Fe2GeO4 in No. 227 was studied in PBEsol+DMFT at 600 K with no U on the anions, where its photon energy at which an insulator's absorption reaches 5 per μm by DMFT equals 3.0 eV, its absorption coefficient at 633 nm by DMFT equals 0.8 per μm, its reflectance at 633 nm by DMFT equals 14 %, its gap of the paramagnet in DMFT's optics equals 0.7 eV and its solar absorptance of a 200 nm film by DMFT equals 19.7 %. In the lab, Fe2GeO4 (Fd-3m) shows an optical gap of 2.3 eV (spinel, single crystal, approximate, optical absorption edge). Within r2SCAN+DMFT at 600 K with no U on the anions, VO in No. 59 is found to have a photon energy at which an insulator's absorption reaches 5 per μm by DMFT of 2.4 eV, a solar absorptance of a 200 nm film by DMFT of 25.3 %, an absorption coefficient at 633 nm by DMFT of 1.0 per μm, a reflectance at 633 nm by DMFT of 20 % and a gap of the paramagnet in DMFT's optics of 2.0 eV. ferrous pseudobrookite (FeTi2O5) was studied in PBEsol+DMFT at 600 K with no U on the anions, where its photon energy at which an insulator's absorption reaches 5 per μm by DMFT equals 2.3 eV, its absorption coefficient at 633 nm by DMFT equals 4.1 per μm, its reflectance at 633 nm by DMFT equals 20 %, its gap of the paramagnet in DMFT's optics equals 1.0 eV and its solar absorptance of an insulator's 200 nm film by DMFT equals 44 %. CrBO3 in No. 167 was studied in r2SCAN+DMFT at 600 K with no U on the anions, where its photon energy at which an insulator's absorption reaches 5 per μm by DMFT equals 3.3 eV, its solar absorptance of an insulator's 200 nm film by DMFT equals 5 %, its absorption coefficient at 633 nm by DMFT equals 0.0 per μm, its reflectance at 633 nm by DMFT equals 12 % and its paramagnet's gap in DMFT's optics equals 2.8 eV. Within PBEsol+DMFT at 600 K with no U on the anions, MnPtSO6 in No. 163 is found to have a photon energy at which an insulator's absorption reaches 5 per μm by DMFT of 2.3 eV, an absorption coefficient at 633 nm by DMFT of 0.0 per μm, a reflectance at 633 nm by DMFT of 21 %, a gap of the paramagnet in DMFT's optics of 2.3 eV and a solar absorptance of a 200 nm film by DMFT of 22.5 %. Within PBEsol+DMFT at 600 K with no U on the anions, Mg6FeO8 in Fm-3m is found to have a photon energy at which an insulator's absorption reaches 5 per μm by DMFT of 2.8 eV, an absorption coefficient at 633 nm by DMFT of 0.8 per μm, a reflectance at 633 nm by DMFT of 14 %, a gap of the paramagnet in DMFT's optics of 0.7 eV and a solar absorptance of an insulator's 200 nm film by DMFT of 26 %. PbVO3 in No. 99 was studied in r2SCAN+DMFT at 600 K with no U on the anions, where its photon energy at which an insulator's absorption reaches 5 per μm by DMFT equals 3.4 eV, its solar absorptance of an insulator's 200 nm film by DMFT equals 40 %, its absorption coefficient at 633 nm by DMFT equals 3.7 per μm and its reflectance at 633 nm by DMFT equals 19 %. double perovskite Ca2FeWO6 was studied in PBEsol+DMFT at 600 K with no U on the anions, where its photon energy at which an insulator's absorption reaches 5 per μm by DMFT equals 1.9 eV, its absorption coefficient at 633 nm by DMFT equals 5.5 per μm, its reflectance at 633 nm by DMFT equals 20 %, its gap of the paramagnet in DMFT's optics equals 1.3 eV and its solar absorptance of a 200 nm film by DMFT equals 44.1 %. NiTeO3 in No. 62 was studied in r2SCAN+DMFT at 600 K with no U on the anions, where its photon energy at which an insulator's absorption reaches 5 per μm by DMFT equals 3.7 eV, its solar absorptance of an insulator's 200 nm film by DMFT equals 1 %, its absorption coefficient at 633 nm by DMFT equals 0.0 per μm, its reflectance at 633 nm by DMFT equals 17 % and its gap of the paramagnet in DMFT's optics equals 3.4 eV. Within r2SCAN+DMFT at 600 K with no U on the anions, LiNd2OsO6 in No. 14 is found to have a photon energy at which an insulator's absorption reaches 5 per μm by DMFT of 0.9 eV, a solar absorptance of an insulator's 200 nm film by DMFT of 34 %, an absorption coefficient at 633 nm by DMFT of 0.3 per μm and a reflectance at 633 nm by DMFT of 15 %. CaMnSe2 in No. 115 was studied in r2SCAN+DMFT at 600 K with no U on the anions, where its photon energy at which an insulator's absorption reaches 5 per μm by DMFT equals 3.0 eV, its solar absorptance of a 200 nm film by DMFT equals 11.8 %, its absorption coefficient at 633 nm by DMFT equals 0.0 per μm, its reflectance at 633 nm by DMFT equals 15 % and its gap of the paramagnet in DMFT's optics equals 2.3 eV. Fe2(C2O4)(HPO4)2·4H2O in No. 14 was studied in PBEsol+DMFT at 600 K with no U on the anions, where its photon energy at which an insulator's absorption reaches 5 per μm by DMFT equals 4.6 eV, its absorption coefficient at 633 nm by DMFT equals 0.0 per μm, its reflectance at 633 nm by DMFT equals 6 %, its gap of the paramagnet in DMFT's optics equals 2.7 eV and its solar absorptance of an insulator's 200 nm film by DMFT equals 1 %. perovskite NdCrO3 was studied in r2SCAN+DMFT at 600 K with no U on the anions (remark: 4f levels left out), where its photon energy at which an insulator's absorption reaches 5 per μm by DMFT equals 2.6 eV, its solar absorptance of an insulator's 200 nm film by DMFT equals 16 %, its absorption coefficient at 633 nm by DMFT equals 0.0 per μm, its reflectance at 633 nm by DMFT equals 17 % and its gap of the paramagnet in DMFT's optics equals 2.1 eV. When it is measured, the optical gap is 3.1 eV (at room temperature, from a Tauc plot of absorption, on a polycrystal). Within r2SCAN+DMFT at 600 K with no U on the anions, beta-VTeO4 in No. 14 is found to have a photon energy at which an insulator's absorption reaches 5 per μm by DMFT of 4.1 eV, a solar absorptance of an insulator's 200 nm film by DMFT of 29 %, an absorption coefficient at 633 nm by DMFT of 4.8 per μm, a reflectance at 633 nm by DMFT of 16 % and a gap of the paramagnet in DMFT's optics of 1.5 eV. Within PBEsol+DMFT at 600 K with no U on the anions, Ho2Mn2O7 pyrochlore (remark: 4f levels left out) is found to have a photon energy at which an insulator's absorption reaches 5 per μm by DMFT of 2.1 eV, an absorption coefficient at 633 nm by DMFT of 3.1 per μm, a reflectance at 633 nm by DMFT of 26 %, a gap of the paramagnet in DMFT's optics of 1.6 eV and a solar absorptance of an insulator's 200 nm film by DMFT of 38 %. Within PBEsol+DMFT at 600 K with no U on the anions, kutnahorite (CaMn(CO3)2) is found to have a photon energy at which an insulator's absorption reaches 5 per μm by DMFT of 4.4 eV, an absorption coefficient at 633 nm by DMFT of 0.0 per μm, a reflectance at 633 nm by DMFT of 8 %, a gap of the paramagnet in DMFT's optics of 4.2 eV and a solar absorptance of a 200 nm film by DMFT of 0.0 %. MnAlGeO5 in No. 58 was studied in PBEsol+DMFT at 600 K with no U on the anions, where its photon energy at which an insulator's absorption reaches 5 per μm by DMFT equals 3.6 eV, its absorption coefficient at 633 nm by DMFT equals 0.0 per μm, its reflectance at 633 nm by DMFT equals 11 %, its gap of the paramagnet in DMFT's optics equals 2.0 eV and its solar absorptance of an insulator's 200 nm film by DMFT equals 11 %. Within r2SCAN+DMFT at 600 K with no U on the anions, Ni3(AsO4)2 in Cmce is found to have a photon energy at which an insulator's absorption reaches 5 per μm by DMFT of 3.9 eV, a solar absorptance of an insulator's 200 nm film by DMFT of 1 %, an absorption coefficient at 633 nm by DMFT of 0.0 per μm, a reflectance at 633 nm by DMFT of 11 % and a gap of the paramagnet in DMFT's optics of 2.7 eV. ZnFe2Sb2O8(OH)2 in No. 14 was studied in PBEsol+DMFT at 600 K with no U on the anions, where its photon energy at which an insulator's absorption reaches 5 per μm by DMFT equals 2.3 eV, its absorption coefficient at 633 nm by DMFT equals 1.8 per μm, its reflectance at 633 nm by DMFT equals 15 %, its gap of the paramagnet in DMFT's optics equals 1.0 eV and its solar absorptance of an insulator's 200 nm film by DMFT equals 32 %. Within PBEsol+DMFT at 600 K with no U on the anions, SrCo2(PO4)2 in P-3 is found to have a photon energy at which an insulator's absorption reaches 5 per μm by DMFT of 5.2 eV, an absorption coefficient at 633 nm by DMFT of 0.0 per μm, a reflectance at 633 nm by DMFT of 6 %, a gap of the paramagnet in DMFT's optics of 4.0 eV and a solar absorptance of an insulator's 200 nm film by DMFT of 0.00 %.